Computed values

rev-vdW-DF2 gives silicon ditelluride (SiTe2) (Ibam) an E_form of 0.03 eV per atom.
r2SCAN+U predicts that scheelite-type terbium chromate(V) has an E_form of -2.80 eV per atom.
r2SCAN+rVV10 gives Li4SnSe4 (lithium tin selenide) (Pnma) an E_form of -1.11 eV per atom.
DFT-r2SCAN gives LiTm3In4 (Im-3m) an E_form of -0.51 eV per atom.
r2SCAN+rVV10 predicts that scandium thiophosphate (ScPS4) (P-1) has an E_form of -1.09 eV per atom.
r2SCAN+rVV10 gives Cs2TeSe4 (C2/m) an E_form of -0.78 eV per atom.
DFT-r2SCAN predicts that Li3TbAs2 (lithium terbium arsenide) (P-3m1) has an E_form of -1.17 eV per atom.
DFT-r2SCAN predicts that hexagonal trinickel nitride has an E_form of 0.03 eV per atom.
In the lab, Ni3In (P63/mmc) shows a formation enthalpy of -46.93 kJ/mol, or -0.1216 eV/atom (298.15 K, experimental value quoted from Schmid). DFT-r2SCAN gives Ni3In intermetallic (P63/mmc) an E_form of -0.06 eV per atom.
DFT-r2SCAN predicts that Mn2GaSn intermetallic (I4mm) has an E_form of -0.07 eV per atom.
DFT-r2SCAN predicts that Hf4NbSn3 (P-31m) has an E_form of -0.42 eV per atom.
DFT-PBEsol gives La3Co2Ga3 intermetallic (C2/m) an E_form of -0.50 eV per atom.
DFT-r2SCAN gives ZnIn2SnO6 (zinc indium tin oxide) (R3) an E_form of -1.77 eV per atom.
r2SCAN+rVV10 gives AgIn3As2Te2 (P-4m2) an E_form of -0.33 eV per atom.
DFT-r2SCAN predicts that Nb5Ge3 (niobium germanide) (I4/mcm) has an E_form of -0.56 eV per atom.
DFT-r2SCAN predicts that K2Ga3 intermetallic (I4/mmm) has an E_form of -0.24 eV per atom.
DFT-r2SCAN gives ThAl4C4 (thorium aluminum carbide) (I4/m) an E_form of -0.33 eV per atom.
DFT-r2SCAN gives Cu2ZnSe2S (Cmc21) an E_form of -0.39 eV per atom.
r2SCAN+rVV10 gives MgBe2Se3 (magnesium beryllium selenide) (Cc) an E_form of -1.06 eV per atom.
DFT-r2SCAN gives YNiGa (Pnma) an E_form of -0.66 eV per atom.
r2SCAN+U predicts that SrNiF4 (strontium nickel fluoride) (Cmc21) has an E_form of -3.27 eV per atom.
r2SCAN+U predicts that TaMoO5 (C2/c) has an E_form of -2.53 eV per atom.
DFT-r2SCAN predicts that MgTiN2 (magnesium titanium nitride) (R-3m) has an E_form of -1.58 eV per atom.
DFT-r2SCAN gives LiMgAs (F-43m) an E_form of -0.89 eV per atom.